Computed values

CsRbNaYCl6 (F-43m), -1.6% biaxial strain in the (001) plane | GGA-PBEsol (remark: without LO-TO splitting) | highest Γ-point phonon frequency: 300 cm⁻¹
In4Al2P5As (P3m1) | GFN1-xTB (tight binding) (remark: without LO-TO splitting) | highest Γ-point phonon frequency: 387 cm⁻¹
C3H5NSe2 (P-1) | rVV10 (remark: without LO-TO splitting) | highest Γ-point phonon frequency: 3104 cm⁻¹
NbCu2 (I4/mmm) | HSE06 (remark: without LO-TO splitting) | highest Γ-point phonon frequency: 213 cm⁻¹
TlAu2PO4 (I-42m) | SevenNet-0 (machine-learned potential) (remark: without LO-TO splitting) | highest Γ-point phonon frequency: 809 cm⁻¹
Fe3CoNi12 (P4/mmm) | SevenNet-0 (machine-learned potential) (remark: without LO-TO splitting) | highest Γ-point phonon frequency: 297 cm⁻¹
CaGeTe2 (P4/mmm) | vdW-DF-cx (remark: without LO-TO splitting) | highest Γ-point phonon frequency: 209 cm⁻¹
MoPd8 (I4/mmm) | MEAM (force field) (remark: without LO-TO splitting) | highest Γ-point phonon frequency: 209 cm⁻¹
MnFe2CoNi (P4mm) | PET-OMat-S (machine-learned potential) (remark: without LO-TO splitting) | highest Γ-point phonon frequency: 289 cm⁻¹
MgPb3Se3Te (Pmm2) | MACE-MPA-0 (machine-learned potential) (remark: without LO-TO splitting) | highest Γ-point phonon frequency: 194 cm⁻¹
FeNi2Ag (P4/mmm) | GGA-PBEsol (remark: without LO-TO splitting) | highest Γ-point phonon frequency: 284 cm⁻¹
Si (C2/m) | HSE06 (remark: without LO-TO splitting) | highest Γ-point phonon frequency: 552 cm⁻¹ [experiment: Si (diamond cubic, Fd-3m): highest zone-centre phonon 520.4 cm⁻¹ (Raman spectroscopy)]
Nb5Cr3 (P4/mmm) | PET-OMat-S (machine-learned potential) (remark: without LO-TO splitting) | highest Γ-point phonon frequency: 276 cm⁻¹
FeNi4Cd3 (P4/mmm) | MACE-MPA-0 (machine-learned potential) (remark: without LO-TO splitting) | highest Γ-point phonon frequency: 210 cm⁻¹
C36H30N4 (P-1) | r2SCAN+D3(BJ) (remark: doubtful: the cell isn't fully relaxed; without LO-TO splitting) | highest Γ-point phonon frequency: 3211 cm⁻¹
Ru4IrNi (P3m1) | PET-OMat-S (machine-learned potential) (remark: without LO-TO splitting) | highest Γ-point phonon frequency: 264 cm⁻¹
Sc3Hf2N4 (R-3m) | GGA-PBEsol (remark: without LO-TO splitting) | highest Γ-point phonon frequency: 582 cm⁻¹
Tl2AsBi (I-42d) | SevenNet-0 (machine-learned potential) (remark: without LO-TO splitting) | highest Γ-point phonon frequency: 158 cm⁻¹
Hf3GaC (Pm-3m) | GGA-PBEsol (remark: without LO-TO splitting) | highest Γ-point phonon frequency: 637 cm⁻¹
AgCu (P4/mmm) | GGA-PBEsol (remark: without LO-TO splitting) | highest Γ-point phonon frequency: 210 cm⁻¹
YTa7O19 (P-6c2), +1.5% biaxial strain parallel to (0001), zero out-of-plane strain | r²SCAN (remark: without LO-TO splitting) | highest Γ-point phonon frequency: 975 cm⁻¹
SrZnO2 (R-3m) | vdW-DF2 (remark: without LO-TO splitting) | highest Γ-point phonon frequency: 684 cm⁻¹
C12H16Cl4N2O6Pt (P-1), pressurized to 4 GPa | PET-MAD-S 1.6+D3(BJ) (machine-learned potential) (remark: without LO-TO splitting) | highest Γ-point phonon frequency: 3682 cm⁻¹
rock-salt SnP (Fm-3m) | r²SCAN (remark: without LO-TO splitting) | highest Γ-point phonon frequency: 116 cm⁻¹